First-principles data

With DFT (PBE), we obtain for Co2 Mo1 Si2 Ti1 (Pmc2_1) (external pressure of 8 GPa) a calculated band gap of 0.00 eV.
Calculations on MgCdHF3 (Cmcm) (at 9 GPa) with r2SCAN meta-GGA yield a calculated band gap of 5.28 eV.
Calculations on cubic Na2S ((001) in-plane biaxial strain of +0.5%) with GW (G₀W₀@PBE) yield a calculated band gap of 4.13 eV.
With HSE06 hybrid DFT, we obtain for ordered Sc0.75Ga0.25N (Fmmm) a calculated band gap of 1.60 eV.
With DFT (PBE), we obtain for B1 RbF ((110) in-plane biaxial strain of -1%) a calculated band gap of 5.54 eV. As measured, unstrained RbF (Fm-3m) has a band gap of 10.4 eV.
Calculations on 2H-WSe2 (P63/mmc) (-1.2% uniaxial strain along [0001]) with optB88-vdW yield a calculated band gap of 0.99 eV. In experiments on unstrained WSe2 (2H, P63/mmc), the band gap is 1.3 eV (time-resolved ARPES).
With DFT-LDA, we obtain for Hf1 O6 Pb1 Sr1 Ti1 (Pmmm) ((001) in-plane biaxial strain of -1.5%) a calculated band gap of 2.24 eV.
Calculations on Al1 Cl12 K4 Ta1 (R-3m) ((10-10) in-plane biaxial strain of +2.4%) with rev-vdW-DF2 yield a calculated band gap of 1.33 eV.